DFT results

beta-gallium nitride
functional: HSE06
computed smallest valence-to-conduction band separation at the same k-point: 3.00 eV
lab value: band gap 3.3 eV (cubic)

Sr-Sn compound Sr$_2$Sn [Pnma]
functional: HSE06
computed smallest valence-to-conduction band separation at the same k-point: 0.58 eV
density: 4.23 g/cm^3
energy relative to the most stable decomposition products: -60 meV per atom
lab value: density 4.29 g/cm³ (NiSiTi type, X-ray diffraction)

alpha-tin monoxide [P4/nmm]
functional: HSE06
computed smallest valence-to-conduction band separation at the same k-point: 2.58 eV
computed E$_g$^SOC: 0.27 eV
lab value: smallest direct gap 2.5 eV, band gap 0.7 eV

BaNb$_2$O$_3$(AsO$_4$)$_2$ [R-3m]
functional: HSE06
computed smallest valence-to-conduction band separation at the same k-point: 3.65 eV
computed E$_g$^SOC: 3.62 eV

BaTiN2 [P4/nmm, No. 129]
functional: HSE06
computed smallest valence-to-conduction band separation at the same k-point: 1.99 eV
computed E$_g$^SOC: 1.73 eV

barium metasilicate [Pnma]
functional: HSE06
computed smallest valence-to-conduction band separation at the same k-point: 5.93 eV

bismuth magnesium oxide (BiMg$_2$O$_4$) [Fd-3m]
functional: HSE06
computed smallest valence-to-conduction band separation at the same k-point: 1.29 eV

Ag$_2$MgGeTe$_4$ [I-4]
functional: HSE06
computed smallest valence-to-conduction band separation at the same k-point: 1.09 eV
computed E$_g$^SOC: 0.87 eV

NaSi$_2$O$_4$(OH) [C2/m]
functional: HSE06
computed smallest valence-to-conduction band separation at the same k-point: 6.52 eV

ordered AlAs$_{0.5}$P$_{0.5}$ [I-42d]
functional: HSE06
computed smallest valence-to-conduction band separation at the same k-point: 2.14 eV
computed E$_g$^SOC: 2.08 eV

pyrochlore scandium pyrogermanate
functional: HSE06
computed smallest valence-to-conduction band separation at the same k-point: 5.71 eV

orthorhombic Ca2Si [Pnma]
functional: HSE06
computed smallest valence-to-conduction band separation at the same k-point: 0.71 eV
lab value: band gap 0.9 eV (298 K)

AgHg2GaTe4 [I-42m]
functional: r²SCAN+rVV10
computed smallest valence-to-conduction band separation at the same k-point: 0.17 eV

lithium calcium iodide (Li$_2$CaI$_4$) [Cmmm]
functional: HSE06
computed smallest valence-to-conduction band separation at the same k-point: 4.83 eV
computed E$_g$^SOC: 4.47 eV

ordered CdTe$_{0.75}$Se$_{0.25}$ [Pmn2$_1$]
functional: r²SCAN+rVV10
computed smallest valence-to-conduction band separation at the same k-point: 1.15 eV

Li$_2$Co(CO$_3$)$_2$ [Fdd2]
functional: HSE06
computed smallest valence-to-conduction band separation at the same k-point: 5.11 eV

Mg2Si2AsP3 [C2]
functional: HSE06
computed smallest valence-to-conduction band separation at the same k-point: 1.93 eV

sodium yttrium palladium oxide (NaYPd$_6$O$_8$) [Pm-3]
functional: HSE06
computed smallest valence-to-conduction band separation at the same k-point: 0.46 eV

As$_2$TeSe$_2$ [C2/m]
functional: HSE06
computed smallest valence-to-conduction band separation at the same k-point: 1.13 eV

Ag$_2$CdSiSe$_4$ [I-42m]
functional: HSE06
computed smallest valence-to-conduction band separation at the same k-point: 1.46 eV
computed E$_g$^SOC: 1.38 eV

Cu2ZnSiTe2Se2 [C2]
functional: HSE06
computed smallest valence-to-conduction band separation at the same k-point: 1.39 eV
computed E$_g$^SOC: 1.25 eV

cubic ZrO2 [Fm-3m]
functional: HSE06
computed smallest valence-to-conduction band separation at the same k-point: 5.38 eV
lab value: ZrO2 (monoclinic, P21/c): smallest direct gap 5.3 eV (electron energy loss spectroscopy)

strontium tin chloride (Sr$_3$SnCl$_8$) [I4/mmm]
functional: r²SCAN+rVV10
computed smallest valence-to-conduction band separation at the same k-point: 4.39 eV

barium zirconium silicate [P-6c2]
functional: HSE06
computed smallest valence-to-conduction band separation at the same k-point: 6.58 eV